Calculated properties

In4Al3As2Sb5 (R3m) (+3% uniaxial strain along [0001]) was studied in DFT (r2SCAN), where its lowest ω_opt(Γ) (< 0 if imaginary) equals 24.20 1/cm. MnRuNiAl (F-43m) (+0.75% uniaxial strain along [001]) was studied in r²SCAN+rVV10, where its volume per atom equals 13 Å3/atom. Within hybrid DFT (HSE06), K2NiF4-type Sr2TiO4 (+1.5% shear strain between [001] and [110]) is found to have a calculated electronic band gap of 3.5 eV. Experiment gives unstrained Sr2TiO4 (I4/mmm) a band gap of 3.25 eV (powder, photoelectrochemical photocurrent spectrum). Within r²SCAN+rVV10, Ti2Pt2GeSi (R3m) is found to have a formation energy of -1.0 eV atom⁻¹. TiPtGe (P-6m2) was studied in AM05, where its formation energy equals -0.8 eV atom⁻¹. TiAl3-type VPt3 (+3% biaxial strain in the (100) plane) was studied in LDA+SOC, where its mean density of states in a window of roughly ±0.2 eV centred on E_F equals 1.012 states/eV per atom, its maximum local spin moment equals 0.397 μ_B and its largest magnitude of the atomic orbital moment μ_L equals 0.042 μ_B. In experiments on unstrained VPt3 (phase not stated), the ordered moment is 1 μB (for V, 1.7 K, atomically ordered). Within rVV10, Al4S4IClBr2 (P1) is found to have a volume per atom of 27 Å3/atom. Within PBEsol+DMFT, ZrNbGe2Sb2 (P4mm) is found to have a calculated electronic band gap of 0.0 eV. Within HSEsol, TiTa3Si2 (Fmm2) (+0.5% biaxial strain in the (001) plane) is found to have a mean density of states in a window of roughly ±0.2 eV centred on E_F of 0.445 states/eV per atom, a strain energy of 1.079 meV atom⁻¹ and an average in-plane stress (σ_xx + σ_yy)/2 (tensile > 0) of 2.253 GPa. Within DFT (PBEsol), Ca4MgAg (P4/mmm) (remark: without LO-TO splitting) is found to have a highest phonon wavenumber at q = 0 (without LO–TO splitting) of 193 1/cm. pseudocubic Si3P4 (P-43m) was studied in DFT-LDA, where its formation energy equals -0.1 eV atom⁻¹. Within hybrid DFT (HSE06), SrLa2TiO6 (R-3) (on the lattice of CaLa2TiO6) is found to have a calculated electronic band gap of 5.0 eV. Within DFT (PBEsol), MgY2SiO6 (R-3) is found to have an ε(0) of 28. Within DFT (PBEsol), LiFeHf2O6 (R3) is found to have a polycrystalline shear modulus in the Voigt-Reuss-Hill approximation of 59.91 GPa, a Hill-averaged Young's modulus of 157.1 GPa, a C11 of 257.3 GPa, a C12 of 120.5 GPa, a C13 of 74.30 GPa and a C33 of 211.7 GPa. Within TPSS, Sr2P2O7 (C2/m) (remark: doubtful) is found to have a harmonic mean of the directional hole effective masses of 2.830 m_0. Pb2CdSSe2 (Imm2) was studied in mBEEF, where its volume per atom equals 27 Å3/atom. WO3 (P-421m) (-2.25% biaxial strain in the (100) plane) was studied in PET-OMat-S (machine-learned potential) (remark: doubtful), where its lowest ω_opt(Γ) (< 0 if imaginary) equals 46.64 1/cm. CuIn2AsSe2 (I-4m2) (+1.5% biaxial strain in the (001) plane) was studied in PBEsol+SOC, where its volume per atom equals 26 Å3/atom. Within PET-OMAD-S (machine-learned potential), rock-salt InP is found to have a polycrystalline shear modulus in the Voigt-Reuss-Hill approximation of 37.85 GPa, a Hill-averaged Young's modulus of 98.11 GPa, a C11 of 171.4 GPa, a C12 of 34.64 GPa, a C44 of 24.91 GPa and a Poisson's ratio (Voigt–Reuss–Hill average) of 0.296. In experiments on InP (F-43m), the shear modulus is 33 GPa, the Young's modulus is 86 GPa and the Poisson's ratio is 0.36. La2PdCuGe2 (P-6m2) was studied in DFT (PBEsol), where its lowest ω_opt(Γ) (< 0 if imaginary) equals 23.01 1/cm, its ab-plane electron-phonon resistivity at 300 K equals 53.55 μΩ·cm, its e-ph resistivity at 300 K (I ∥ c) equals 388.0 μΩ·cm, its λ equals 0.566 and its electron MFP at 300 K equals 3.614 nm. Within DFT (PBEsol), K2ZrRuO6 (Fm-3m) is found to have a lowest ω_opt(Γ) (< 0 if imaginary) of 151.6 1/cm, a λ of 0.133 and an electron MFP at 300 K of 13.02 nm. CdHgZn4S4Se2 (Cm) was studied in Stillinger-Weber (force field), where its transverse acoustic velocity v_T in polycrystalline form equals 2.357 km/s and its θ_D^el equals 278.5 K. Within hybrid DFT (HSE06), LiAuH2 (R-3m) (-3% uniaxial strain along [11-20], other dimensions held) is found to have an average nearest-neighbor distance of 1.729 Å, a shortest H–X distance (X in the first shell) of 1.646 Å and a longest H–X distance (X = first-shell neighbor) of 1.646 Å. Within DFT (r2SCAN), Al3NPAs (P3m1) (+1% uniaxial strain along [1-100]) is found to have a volume per atom of 18 Å3/atom.